Formula, Symmetry, System, Theory, Volume [Å³ per atom], experiment
CsGeS3, P-1, -, PBEsol, 28.6, -
Mg8SeTe7, Fmm2, -1.5% biaxial strain in the (100) plane, r2SCAN, 32.1, -
InCuAg2, P4/mmm, -, MACE-MPA-0 (machine-learned potential), 17.5, -
SnPdGd, P-62m, -, MACE-MPA-0 (machine-learned potential), 22.7, SnPdGd (Pnma): volume = 22.08 Å³/atom (diffraction)
Ta2Li2SeTe3, P3m1, at 4 GPa, HSE06, 19.9, -
ZnCd3Mg2S6, P2/m, -, PBEsol, 18.6, -
FeMnNbZr, F-43m, -, SG4, 14.6, -
Mo3ZrSe2Te6, P3m1, -, r2SCAN+rVV10, 25.7, -